{"compound": "tetragonal Co3Pt2Fe3", "space_group": "P-4m2, tetragonal", "method": "revPBE", "net magnetic moment μ [μ_B/atom]": 1.77}
{"compound": "trigonal VZrHfO6", "space_group": "P3m1, trigonal", "method": "GGA-PBE", "net magnetic moment μ [μ_B/atom]": 0.11}
{"compound": "hexagonal PdCo", "space_group": "P-6m2, hexagonal", "system": "+1.5% strain applied along the [0001] axis", "method": "GGA-PBE", "net magnetic moment μ [μ_B/atom]": 1.14, "expt.": "unstrained PdCo (alloy, Fm-3m): saturation moment per atom = 1.165 μB (magnetic induction)"}
{"compound": "tetragonal CoBa2HgO4", "space_group": "P4/mmm, tetragonal", "method": "RPBE+U", "net magnetic moment μ [μ_B/atom]": 0.35}
{"compound": "VZr2F11", "space_group": "Ibam", "method": "r²SCAN", "net magnetic moment μ [μ_B/atom]": 0.14}
{"compound": "tetragonal Ir2Pb2O5", "space_group": "P4/mmm, tetragonal", "method": "LAK", "net magnetic moment μ [μ_B/atom]": 0.23}
{"compound": "MgNiB", "space_group": "P6222", "method": "GGA-PBE", "net magnetic moment μ [μ_B/atom]": 0.00}
{"compound": "orthorhombic NiFe2Co", "space_group": "Cmmm, orthorhombic", "method": "GGA-PBEsol", "net magnetic moment μ [μ_B/atom]": 1.84}
{"compound": "trigonal MoLiP2O8", "space_group": "P3, trigonal", "method": "GGA-PBEsol", "net magnetic moment μ [μ_B/atom]": 0.08}
{"compound": "tetragonal CoCdF4", "space_group": "P4/mmm, tetragonal", "method": "DFT-LDA", "net magnetic moment μ [μ_B/atom]": 0.00}
{"compound": "rhombohedral Ru3Mn", "space_group": "R-3m, rhombohedral", "method": "r²SCAN", "remark": "not the ground state", "net magnetic moment μ [μ_B/atom]": 1.49}
{"compound": "Co6Sn4C", "space_group": "P63/mmc", "method": "GGA-PBE", "net magnetic moment μ [μ_B/atom]": 0.00}
{"compound": "tetragonal Ga2Pd2Sm", "space_group": "I4/mmm, tetragonal", "system": "-1.6% strain applied along the [100] axis", "method": "GGA-PBE", "net magnetic moment μ [μ_B/atom]": 1.20}
{"compound": "CoCl2", "system": "freestanding sheet, uniaxially strained by +1.5% along a shortest lattice vector, transverse dimensions unchanged", "method": "PW91", "net magnetic moment μ [μ_B/atom]": 1.00}
{"compound": "tetragonal Ni", "space_group": "I4/mmm, tetragonal", "method": "AM05", "net magnetic moment μ [μ_B/atom]": 0.59, "expt.": "Ni (fcc, Fm-3m): saturation moment per atom = 0.61 μB"}
{"compound": "monoclinic Co3Rh2Ir", "space_group": "Cm, monoclinic", "method": "r²SCAN", "net magnetic moment μ [μ_B/atom]": 1.28}